DFT results

Task: estimate the DFT (PBEsol) result for Sr3HfTiO7 [I4mm].
Answer: calculated minimum direct energy gap 2.099 eV

Q: What does rSCAN give for wurtzite MgTe (biaxial ε∥ = -1.2%, (0001) plane)?
A: The calculated minimum direct energy gap is 3.153 eV.
Experimentally, unstrained MgTe (β, wurtzite, P63mc) has a band gap of 3.49 eV (direct).

Q: What does HSE06@PBE give for Cd2SeS [No. 31]?
A: The calculated minimum direct energy gap is 1.445 eV.

Task: estimate the PBE0+SOC result for NiAs-type BaO [No. 194] (biaxial ε∥ = -0.5%, (0001) plane).
Answer: calculated minimum direct energy gap 4.561 eV
Experiment gives unstrained BaO (NaCl type, Fm-3m) a smallest direct gap of 3.98 eV (single crystal, 2 K, direct gap at X point).

Q: What does DFT (PBE) give for YTaO4 [No. 115]?
A: The calculated minimum direct energy gap is 2.793 eV.
As measured, YTaO4 (C2/c) has a band gap of 5.0 eV (transmittance).

Q: What does PBE+D3(BJ) give for defect chalcopyrite HgGa2S4 (ε = +2% along [001], all other strain components zero)?
A: The calculated minimum direct energy gap is 1.715 eV.
In experiments on unstrained HgGa2S4 (I-4), the smallest direct gap is 2.84 eV.

Task: estimate the HSE06@PBE result for Ge4S2SeTe [No. 8] (ε = +3% along [001], all other strain components zero).
Answer: calculated minimum direct energy gap 0.651 eV

Task: estimate the LDA (VWN) result for GeBi2Sb2Se7 [No. 156] (remark: doubtful: the gap is so narrow that the bands may be crossed or inverted).
Answer: calculated minimum direct energy gap 0.032 eV

Q: What does HSE06@PBE give for Ge3Si3N8 [Cc] (-1% biaxial strain in the (100) plane)?
A: The calculated minimum direct energy gap is 5.056 eV.

Task: estimate the PBEsol+U result for Cu2InGaO4 [P-3m1] (-2.4% biaxial strain in the (0001) plane).
Answer: calculated minimum direct energy gap 1.467 eV

Q: What does hybrid DFT (HSE06) give for an isolated sheet of Zr2TiS3Se3?
A: The calculated minimum direct energy gap is 1.532 eV.

Task: estimate the HSE06@PBE result for Li2CdSiTe4 [I-4].
Answer: calculated minimum direct energy gap 2.465 eV